Simulation summary

Q: What does MACE-MPA-0 (machine-learned potential) give for Ti$_2$TaAl$_3$ in Pmmm?
A: The incompressibility is 146 GPa.

Task: estimate the LAK result for a selenium atom occupying a sulfur lattice site (Se$_{\mathrm{S}}$) in AgCuS in Pnma (1 in 8) (remark: doubtful: it includes the strain energy of another functional's geometry).
Answer: substitution energy 0.34 eV

Q: What does PBE give for a (101)-oriented surface of L10 MgIn (13.1 Å film)?
A: The vacuum work function is 3.74 eV.

Task: estimate the PBE result for the (001) surface of rock-salt LaSe in Fm-3m (9.2 Å film).
Answer: density of electronic states g(E) within roughly 0.2 eV on either side of the Fermi level 0.454 states/eV per atom

Q: What does PBEsol give for a (10$\bar{1}$0)-oriented surface of Ta$_2$NbP$_3$ in P$\bar{6}$2m (4.9 Å film)?
A: The density of electronic states g(E) within roughly 0.2 eV on either side of the Fermi level is 0.925 states/eV per atom.

Task: estimate the PBE+D3(BJ) result for a bromine atom occupying a selenium lattice site (Br$_{\mathrm{Se}}$) (site 3 of 3) in Sn$_4$S$_5$Se$_3$ in P3m1 (11.1% Br).
Answer: cell length a 3.734 Å, c-axis lattice parameter 23.60 Å, average bond length at the dopant site (3 nearest neighbors) 2.890 Å and relative variation of the volume per atom 0.514 %

Q: What does optB88-vdW give for Pd3Ni5 in Pm?
A: The density of electronic states g(E) within roughly 0.4 eV on either side of the Fermi level is 1.609 states/eV per atom, the degree of spin polarisation around E$_F$ is -64.65 % and the largest on-site spin moment is 0.737 μ_B.

Task: estimate the LDA result for Ir$_4$PdPtNi$_2$Si$_8$ in Cm (remark: doubtful: it includes the strain energy of another functional's geometry).
Answer: enthalpy of formation -0.66 eV/atom

Q: What does PBEsol give for a (001)-oriented surface of HfSe$_2$ in P2$_1$/c (16.2 Å film)?
A: The ionisation energy is 5.35 eV.

Task: estimate the r²SCAN+D3(BJ) result for the neutral hafnium vacancy (V$_{\mathrm{Hf}}$) in HfSiTe in P4/nmm (24-atom cell).
Answer: avg. 1NN radial relaxation around the defect (+ outward, − inward) -0.025 Å and displacement d$_{max}$ of the most displaced host atom 0.069 Å

Task: estimate the PET-OMat-S (machine-learned potential) result for PtPdSi in Amm2.
Answer: enthalpy of formation -0.67 eV/atom

Q: What does PBE give for a (11$\bar{2}$0)-oriented surface of CdZnO$_2$ in P3m1 (5.2 Å film)?
A: The ionisation energy is 5.81 eV.

Q: What does PW91 give for cubic AlN in F$\bar{4}$3m?
A: The V/N is 10.7 A^3/atom.
As measured, AlN (P63mc) has a volume of 10.43 Å³/atom (diffraction).

Task: estimate the LDA result for orthorhombic PtSi.
Answer: density of electronic states g(E) within roughly 0.2 eV on either side of the Fermi level 0.234 states/eV per atom

Task: estimate the LDA result for an iron atom occupying a platinum lattice site (Fe$_{\mathrm{Pt}}$) in Pt$_2$Si in I4/mmm (1 in 16) (remark: doubtful: it includes the strain energy of another functional's geometry).
Answer: substitution energy 0.64 eV

Q: What does PBE give for a (110)-oriented surface of α-CuInSe$_2$ (4.2 Å film)?
A: The calculated VBM–CBM gap is 1.18 eV.
Experimentally, bulk CuInSe2 (chalcopyrite, I-42d) has a band gap of 1.04 eV (300 K).

Q: What does MACE-MPA-0 (machine-learned potential) give for Pd$_4$Te$_7$Se in R3?
A: The V/N is 24.5 A^3/atom.

Q: What does PBE+D3(BJ) give for VSe2 in P-3m1 (remark: not the ground state)?
A: The V/N is 18.8 A^3/atom.

Task: estimate the HSE06@PBE result for an arsenic atom occupying a bismuth lattice site (As$_{\mathrm{Bi}}$) in a sheet of LaBiO$_2$I$_2$ (1 in 4) (remark: doubtful).
Answer: electron affinity (EA) 3.96 eV

Q: What does LDA give for the (100) surface of Mn2CuSn in Ama2 (4.3 Å film)?
A: The calculated VBM–CBM gap is 0.00 eV.

Q: What does r2SCAN give for a 2D slab of WSeTe?
A: The ionisation energy is 4.93 eV.

Q: What does PBE0@PBE give for Sr$_2$PdO$_3$ in Immm?
A: The calculated max. energy gap near E$_F$ is 2.666 eV and the calculated gap between the highest occupied and lowest unoccupied levels is 2.666 eV.

Task: estimate the PBE0 result for a neutral Zn vacancy (next to 4 S) in Zn2SSe in R3m (32-atom cell) (remark: doubtful: the moment doesn't fit the electron count, so bands are partly filled on this k-mesh).
Answer: calculated max. energy gap near E$_F$ 2.479 eV, calculated gap between the highest occupied and lowest unoccupied levels 0.000 eV, net spin magnetic moment per cell 0.750 μ_B and largest on-site spin moment 0.234 μ_B

Q: What does PBE give for a (010)-oriented surface of ZnAs in Pbca (7.3 Å film)?
A: The E$_{surf}$ is 0.47 J/m².